DFT results

Compound & Symmetry & System & Method & Remark & Result & measured \\
\hline
Ca2PI & R-3m & - & PBEsol & without LO-TO splitting & highest zone-center phonon 255 cm-1 & - \\
NbVSi & P3m1 & - & r²SCAN & - & resistivity times mean free path, ρλ (in the basal plane) 10.61 10⁻¹⁶ Ω m²; resistivity times mean free path, ρλ (along c) 13.55 10⁻¹⁶ Ω m² & - \\
fluorite CdF2 & Fm-3m & +1.6% biaxial strain in the (001) plane & PET-OMAD-S (machine-learned potential) & - & volume 13 Å³/atom & unstrained CdF2 (Fm-3m): volume = 13.03 Å³/atom (diffraction) \\
SrGaSiH & P3m1 & - & PBE & - & calculated band gap 0.5 eV & - \\
LiBiSe2 & R-3m & - & LDA & - & electron effective mass 0.17 m_e & - \\
magnesium germanium nitride (MgGeN2) & R3m & +2.4% biaxial strain in the (0001) plane & PBEsol on HSE06 bands + spin-orbit coupling & - & electron mobility at 300 K (mean over directions) 640.4 cm²/(V s); electron mobility at 300 K (in the strained plane, on average) 678.8 cm²/(V s); electron mobility at 300 K (normal to the strained plane) 563.5 cm²/(V s) & - \\
CdZn2SSe2 & I-4m2 & - & PET-OMat-S (machine-learned potential) & - & lowest optical phonon at the zone centre (negative if imaginary) 49.51 cm⁻¹ & - \\
CaF2-type cobalt disilicide & - & at 8 GPa & r²SCAN & - & resistivity at 300 K 8 μΩ cm & CoSi2 (Fm-3m) at ambient pressure: resistivity = 15 μΩ cm (single crystal, 298 K, high residual resistivity from defects) \\
WC-type molybdenum phosphide & - & at 4 GPa & PET-OMAD-S (machine-learned potential) & - & volume 14 Å³/atom & MoP (P-6m2) at ambient pressure: volume = 14.35 Å³/atom (diffraction) \\
TiSi2C3 & I-4m2 & - & PET-OMat-S (machine-learned potential) & - & shear modulus (Hill average) 70.40 GPa; Young's modulus (Hill average) 187.3 GPa; elastic constant C11 380.3 GPa; elastic constant C12 39.59 GPa; elastic constant C13 125.8 GPa; elastic constant C33 312.2 GPa & - \\
Al4AsP3 & P-43m & - & PBEsol & - & volume 21 Å³/atom & - \\
hafnium titanate (HfTiO4) & I41/amd & on the lattice of HfSiO4 & PBE & - & calculated band gap 4.1 eV & HfTiO4 (orthorhombic, Pbcn): optical gap = 3.42 eV (film, as deposited, indirect allowed transition, XPS Hf:Ti 0.48:0.52, optical absorption) \\
NaCl-type lithium bromide & - & - & PBE & - & shear modulus (Hill average) 16.12 GPa; Young's modulus (Hill average) 40.02 GPa; elastic constant C11 42.25 GPa; elastic constant C12 17.49 GPa; elastic constant C44 19.24 GPa & shear modulus = 15.06 GPa (rock salt, 295 K, Hill average of single-crystal elastic constants, ultrasonic pulse), Young's modulus = 37.67 GPa (NaCl structure, polycrystal, 298 K, Voigt-Reuss-Hill average of single-crystal constants, from single-crystal elastic constants), C11 = 39.4 GPa (300 K), C12 = 18.7 GPa (295 K), C44 = 18.85 GPa (300 K) \\
LiAuSn & P63/mmc & - & r²SCAN & - & formation energy -0.4 eV/atom & - \\
LaPd2 & P6/mmm & on the lattice of LaCu2 & PBEsol & - & resistivity times mean free path, ρλ (in the basal plane) 13.25 10⁻¹⁶ Ω m²; resistivity times mean free path, ρλ (along c) 14.29 10⁻¹⁶ Ω m² & - \\
ReC2 & P63/mmc & on the lattice of ReB2 & vdW-DF-C09 & - & density of states within about 0.2 eV of the Fermi level 0.591 states/eV per atom & - \\
rock-salt barium sulfide & - & -2.4% biaxial strain in the (110) plane, other dimensions held & PBEsol & without LO-TO splitting & highest zone-center phonon 177 cm-1 & unstrained BaS (Fm-3m): highest zone-centre phonon = 150 cm⁻¹ (infrared reflection TO mode) \\
AlBN2 & R3m & - & mBJ & - & calculated band gap 4.6 eV & - \\
InGaN2 & R3m & - & PBEsol & - & lattice constant a 3.347 Å; lattice constant c 16.53 Å; density 6.605 g/cm³; mean distance to the nearest neighbour 1.992 Å; shortest distance from N to its first shell of neighbours 1.922 Å; longest distance from N to its first shell of neighbours 2.162 Å & - \\
TiMoAlC & P63mc & - & MACE-MPA-0 (machine-learned potential) & - & bulk modulus 196 GPa & - \\
geikielite (magnesium titanate) & - & at 5 GPa & PBEsol & - & lattice constant a 5.013 Å; lattice constant c 13.68 Å; density 4.021 g/cm³; mean distance to the nearest neighbour 1.890 Å; shortest distance from Ti to its first shell of neighbours 1.857 Å; longest distance from Ti to its first shell of neighbours 2.078 Å & MgTiO3 (R-3) at ambient pressure: a = 5.055, c = 13.899 Å (diffraction); MgTiO3 (rhombohedral, R-3) at ambient pressure: density = 3.84 g/cm³ \\
Ga2PAs & P3m1 & - & PET-OMAD-S (machine-learned potential) & - & bulk modulus 70 GPa & - \\
zinc-blende cadmium telluride & - & -3% uniaxial strain along [111] & PBEsol & - & electron effective mass 0.06 m_e & unstrained CdTe (F-43m): electron mass = 0.096 m_e \\
GeSiC2 & P-4m2 & +1% uniaxial strain along [001] & revPBE+D3(BJ) & - & electron effective mass 0.30 m_e & - \\
fluorite-type AuGa2 & - & +3% biaxial strain in the (001) plane & r²SCAN & - & volume 19 Å³/atom & unstrained AuGa2 (Fm-3m): volume = 18.57 Å³/atom (diffraction) \\
wurtzite aluminum nitride & P63mc & +1% biaxial strain in the (10-10) plane & MEAM (force field) & - & volume 11 Å³/atom & unstrained AlN (P63mc): volume = 10.43 Å³/atom (diffraction) \\
SnSi3 & P-4m2 & -0.75% biaxial strain in the (001) plane & PBEsol & - & shear modulus (Hill average) 45.59 GPa; Young's modulus (Hill average) 114.7 GPa; elastic constant C11 147.0 GPa; elastic constant C12 33.05 GPa; elastic constant C13 55.10 GPa; elastic constant C33 128.4 GPa & - \\
cubic gallium arsenide & - & -1.2% uniaxial strain along [110] & PET-OMAD-S (machine-learned potential) & - & volume 23 Å³/atom & unstrained GaAs (F-43m): volume = 22.59 Å³/atom (diffraction) \\
calcium disilicide (CaSi2) & I41/amd & - & r²SCAN & - & density of states within about 0.2 eV of the Fermi level 0.247 states/eV per atom; Drude plasma energy (mean over directions) 4.072 eV; Drude plasma energy (in the basal plane) 4.472 eV; Drude plasma energy (along c) 3.120 eV; resistivity times mean free path, ρλ (mean over directions) 22.43 10⁻¹⁶ Ω m²; resistivity times mean free path, ρλ (in the basal plane) 19.31 10⁻¹⁶ Ω m² & - \\
ScAlN2 & P-4m2 & -0.75% biaxial strain in the (100) plane & PET-OMat-S (machine-learned potential) & - & mean lattice thermal conductivity at 300 K 90.45 W/(m K); lattice thermal conductivity across the c axis at 300 K 102.8 W/(m K); lattice thermal conductivity along the c axis at 300 K 65.74 W/(m K); mean lattice thermal conductivity at 300 K with a single isotope of each element 90.53 W/(m K) & - \\
gamma-titanium aluminide & - & +1.5% biaxial strain in the (001) plane & revPBE & without LO-TO splitting & highest zone-center phonon 301 cm-1 & - \\
NbAlN2 & P3m1 & - & PBE & - & density of states within about 0.2 eV of the Fermi level 0.453 states/eV per atom; mean Fermi velocity 3.009 10⁵ m/s & - \\